DFT results

Formula & Symmetry & Theory & Atomic volume [Å^3/atom] & lab value \\
\hline
Ge2Ni3Pd3Si & Pm, #6 & RPBE & 14 & - \\
CuAu-ordered In0.5Ga0.5Sb & - & r²SCAN & 32 & - \\
CdZn3O4 & Amm2 & MACE-MPA-0+D3(BJ) (machine-learned potential) & 14 & - \\
ZnSnP2 (zinc tin phosphide) & Fdd2, #43 & r²SCAN & 23 & - \\
zincblende zinc selenide & - & PET-MAD-S 1.6 (machine-learned potential) & 23 & volume 22.55 Å³/atom (diffraction) \\
ordered Si0.5Ge0.5 & P21, #4 & Tersoff (force field) & 20 & - \\
Hg3SSe3Te2Zn3 & P31m, #157 & Stillinger-Weber (force field) & 26 & - \\
Ag (silver) & I4/mmm, #139 & SevenNet-0 (machine-learned potential) & 18 & Ag (Fm-3m): volume 16.87 Å³/atom (diffraction) \\